DFT results

Within DFT (PBEsol), AgTaO3 (silver tantalate) in C2/m is found to have a computed smallest direct gap of 1.888 eV.
C9H5N in P-1 (+1.5% biaxial strain in (001), no Poisson relaxation) was studied in r²SCAN+rVV10 (remark: doubtful: a control may not isolate what it is meant to, or may not be quite as described), where its computed smallest direct gap equals 3.164 eV.
ordered Sn0.5Ge0.5O in Pc ((010)-plane biaxial strain: +1%) was studied in DD-RSH-CAM, where its computed smallest direct gap equals 2.957 eV and its median energy of the optical transitions equals 5.937 eV.
BaNb2O6 (barium metaniobate) in Pmma ((010)-plane biaxial strain: -1.6%) was studied in TPSSh, where its computed smallest direct gap equals 3.343 eV. Experiment gives unstrained BaNb2O6 (C2221) a band gap of 3.84 eV (powder, diffuse reflectance).
Within LAK, TiTeSe4O12 in P-1 is found to have a computed smallest direct gap of 2.241 eV.
Mg2SnTe4 in I-42m was studied in DFT (PBEsol), where its computed smallest direct gap equals 1.021 eV.
Within GW (G0W0 from r²SCAN), In2SSe2 in R3m (at the lattice parameters of Sb2SSe2) is found to have a computed smallest direct gap of 1.350 eV.
ordered Hf0.25Ti0.75O2 in Cm was studied in PBE0, where its computed smallest direct gap equals 4.785 eV.
C6F4S4 in P21/c was studied in HSE06+D3(BJ), where its computed smallest direct gap equals 1.840 eV and its hole mass (harmonic mean over directions) equals 1.987 m_e.
HfSn2PtS8 in P3m1 (+1.2% biaxial strain in the (0001) plane) was studied in GW (G0W0 from HSE06), where its computed smallest direct gap equals 2.356 eV and its median energy of the optical transitions equals 5.595 eV.
Within revPBE0, wurtzite-kesterite copper zinc silicon sulfide (-0.5% strain applied along the [100] axis) is found to have a computed smallest direct gap of 3.886 eV. When unstrained Cu2ZnSiS4 (wurtz-stannite, Pmn21) is measured, the smallest direct gap is 3.32 eV (300 K).
Within RS-DDH, CsNa2TaSe3O in Cm (P = 1 GPa) is found to have a computed smallest direct gap of 4.217 eV.
Within mBEEF, Zr2TiPtS8 in P2/m (under uniaxial strain of +3.6% in the [010] direction, other dimensions fixed) is found to have a computed smallest direct gap of 0.930 eV.
Within DFT (PBEsol), SrGaTaO5 in C2/c (-0.75% strain applied along the [010] axis) is found to have a computed smallest direct gap of 3.643 eV.
AlB4N5 in I-4m2 (-1.5% biaxial strain in the (100) plane, other dimensions held) was studied in LAK, where its computed smallest direct gap equals 4.573 eV.
Within r2SCAN meta-GGA, C6H7ClO3 in P1 is found to have a computed smallest direct gap of 5.506 eV.
Within HSE06 hybrid DFT, K2Li2HfS4 in C2/m is found to have a computed smallest direct gap of 2.455 eV.
Within DSH, SrZnGe2O6 in R-3 is found to have a computed smallest direct gap of 7.076 eV.
COSe in R3m (at the lattice parameters of COS) was studied in DSH, where its computed smallest direct gap equals 7.186 eV.
ZrMo3S8 in Imm2 ((010)-plane biaxial strain: -1%) was studied in GFN1-xTB (tight binding) (remark: doubtful: it relaxed to a cell whose proportions differ from the given one's by over 8%), where its computed smallest direct gap equals 0.135 eV.
Within HSE06 hybrid DFT, LiAgAlInS4 in I-4 is found to have a computed smallest direct gap of 3.080 eV and a hole mass (harmonic mean over directions) of 1.481 m_e.
Within HSE06 hybrid DFT, CsO3I in R3m is found to have a computed smallest direct gap of 4.273 eV. When it is measured, the band gap is 4.2 eV (powder).
Bi3CuSiSe7 in P63 was studied in HSE06 hybrid DFT, where its computed smallest direct gap equals 1.863 eV.
AlO (aluminum monoxide) in Imm2 (at the lattice parameters of GaO) was studied in HSE12s, where its computed smallest direct gap equals 3.595 eV and its hole mass (harmonic mean over directions) equals 1.401 m_e.
C6H6N2O4Se in Cc (at the lattice parameters of C6H6N2O4S) was studied in r²SCANh, where its computed smallest direct gap equals 3.656 eV.
Within HSE06+D3, Bi3InS6 in R3m (at 1 GPa) is found to have a computed smallest direct gap of 1.461 eV.
ordered Hf0.125Ti0.875O2 in P1 (-2% strain applied along the [001] axis) was studied in GFN1-xTB (tight binding), where its computed smallest direct gap equals 2.052 eV.
AlN (aluminum nitride) in F-43m (shear strain of +4.5% between the [110] and [001] directions) was studied in MGGAC, where its computed smallest direct gap equals 5.174 eV. When AlN (F-43m) is measured, the smallest direct gap is 5.93 eV (film, spectroscopic ellipsometry).
AlInB8P6Sb4 in Pm (under uniaxial strain of +2% in the [010] direction, other dimensions fixed) was studied in HSE06 hybrid DFT, where its computed smallest direct gap equals 0.969 eV, its energy relative to the unstrained cell equals 4.482 meV/atom and its uniaxial stress, positive in tension equals 4.406 GPa.
Within SCAN0, In2B2N3P in Imm2 is found to have a computed smallest direct gap of 1.829 eV.
Within r2SCAN meta-GGA, Cs2AlGaC4O12 in P-1 (under uniaxial strain of +2% in the [100] direction, other dimensions fixed) is found to have a computed smallest direct gap of 4.742 eV.
Within GAM, LiSeAsS in Cm is found to have a computed smallest direct gap of 0.828 eV.